DFT results

With OFR2, we obtain for Cr3Pd7 [#12] (FM) a magnetic moment of 1.01 μB/atom.

Calculations on NaPrRuH6 [#131] with DFT-PBEsol yield a spectral reflectance at 589 nm of 19.56 %, a n(589 nm) of 2.553, an optical constant k at λ = 589 nm of 0.266, a n(193 nm) of 1.921 and an optical constant k at λ = 193 nm of 1.155.

Calculations on Mn3FeNi4 [#123] with PET-OMat-S (machine-learned potential) yield a Hill-averaged shear modulus G_H of 55.54 GPa, a modulus of elasticity (Hill average) of 147.8 GPa, an elastic constant C11 of 213.1 GPa, an elastic constant C12 of 68.98 GPa, an elastic constant C13 of 148.4 GPa and an elastic constant C33 of 199.0 GPa.

Calculations on La3GeN2 [#139] with mBEEF yield a density of states within about 0.2 eV of the Fermi energy of 0.600 states/eV per atom.

With DFT-PBEsol, we obtain for CaZn2O3 [#71] (in the unit cell of SrZn2O3) a bulk modulus B_0 of 102 GPa.

With DFT-r2SCAN, we obtain for K4InBrCl4 [#8] (-1.2% (001) biaxial strain) a calculated energy band gap of 3.53 eV.

Calculations on Ca4AgSnN2 [#38] with DFT-PBEsol yield an average volume per atom of 20.7 Å³ per atom.

With r2SCAN+rVV10, we obtain for C10H12N2 [P21/c] (at 2 GPa) an average volume per atom of 7.5 Å³ per atom. Experiment gives C10H12N2 (P21/c) at ambient pressure a volume of 9.28 Å³/atom (298 K, diffraction).

With PET-MAD-S 1.6 (machine-learned potential), we obtain for Mo2GaC MAX phase (-0.75% axial strain in the [11-20] direction) an elastic strain energy of 0.442 meV per atom and a longitudinal stress in uniaxial tension (+) or compression (−) of -1.365 GPa.

With DFT-HSE06, we obtain for CrPt4Zn [P4/mmm] (remark: not the ground state) a magnetic moment of 0.54 μB/atom.

With PET-OMat-S (machine-learned potential), we obtain for Cr4AlGa [#129] an average volume per atom of 12.7 Å³ per atom.

Calculations on Ba3Al2In4 [#12] (external pressure of 6 GPa) with HISS yield a calculated energy band gap of 0.00 eV.